Simulation summary

According to HISS, rhombohedral ordered Mg$_{0.2}$Cd$_{0.8}$S$_{0.8}$Te$_{0.2}$ (space group #160) has a calculated band gap E$_{g}$ of 1.20 eV.

According to DSH, Na4SO5 (space group I4) has a calculated min. direct gap of 6.551 eV.

According to PBEsol+D3(BJ), InGa3Sb3As (space group R3m) (remark: doubtful: it includes the strain energy of another functional's geometry) has a ΔH$_{f}$ of -0.08 eV per atom.

As measured, unstrained MgTa2O6 (P42/mnm) has a band gap of 4.28 eV (absorption edge in optical transmission). According to HSE06, trirutile-type magnesium tantalate (-1.5% axial strain in the [110] direction) has a calculated min. direct gap of 4.562 eV, a direction-averaged hole mass m$_{h}$ (harmonic mean) of 1.817 m₀, a strain energy E$_{s}$ of 3.070 meV atom⁻¹ and an applied uniaxial stress (σ > 0 for tension) of -5.819 GPa.